Simulation summary

crystal, space group, system, observed, method, result
MgAl2Te4, I-4, at 600 K, -, r²SCAN+rVV10, intragrain lattice thermal conductivity along a for a grain size of 100 nm 1.5 W/m·K; κL along b in a single 100 nm grain 1.5 W/m·K; lattice thermal conductivity κL of an individual 100 nm crystallite along the c axis 2.0 W/m·K
lanthanum carbonate fluoride, P-62m, -, "La(CO3)F (hexagonal bastnäsite, P-62c): bulk modulus 105 GPa (single crystal, 300 K, single-crystal XRD in diamond anvil cell)", r2SCAN, pressure dependence ∂νi/∂P of the highest-frequency vibration 4.9 cm-1/GPa; mode Grüneisen parameter γ(ω_max) 0.38; min. Grüneisen γ (modes ≥ 50 cm-1) -2.5; B0 112 GPa
coesite (silicon(IV) oxide), -, n-type conduction, -, r²SCAN with spin–orbit coupling, "Seebeck coefficient (1e+18 cm⁻³ doping, 300 K) -398 μV/K; Seebeck coefficient (1e+19 cm⁻³ doping, 300 K) -208 μV/K; Seebeck coefficient (1e+20 cm⁻³ doping, 300 K) -66 μV/K"
manganese(III) orthophosphate, C2/c, for T = 600 K, -, r²SCAN+U, cubic-to-harmonic force ratio in percent at classical thermal displacements 18; 100 × τ_4ph⁻¹/τ_total⁻¹ for heat-carrying modes 15; coherences' conductivity κC as a percentage of total lattice thermal conductivity 12